PBEsol predicts that AgBi2F8 [C2/m] has an a-axis length of 14.84 Å, a lattice constant b of 3.598 Å, a c lattice constant of 5.840 Å, a ρ of 7.556 g/cm3, a mean nearest-neighbor separation of 2.294 Å and a ∠(a, c) of the conventional cell of 107.1 deg.

r2SCAN gives HfPtS8Sn2 [C2/m] an a-axis length of 12.51 Å, a lattice constant b of 7.386 Å, a c lattice constant of 7.106 Å, a ρ of 5.288 g/cm3, a mean nearest-neighbor separation of 2.467 Å and a ∠(a, c) of the conventional cell of 123.9 deg.

HSE06 gives AlBa2NbO6 [Fm-3m] an a-axis length of 7.946 Å, a ρ of 6.493 g/cm3 and a mean nearest-neighbor separation of 2.144 Å.

HSE06+D3 predicts that C3H9ClSi [P2_1/m] (under biaxial strain of +2% in the (100) plane) has an a-axis length of 6.208 Å, a lattice constant b of 7.773 Å, a c lattice constant of 6.691 Å, a ρ of 1.118 g/cm3, a mean nearest-neighbor separation of 1.218 Å and a shortest bond length from Cl to its first coordination sphere of 2.100 Å. Experimentally, C3H9ClSi (P21/m) has a = 6.292, b = 7.735, c = 6.745 Å (single crystal, 157 K, single-crystal X-ray diffraction, on the paper's own axes).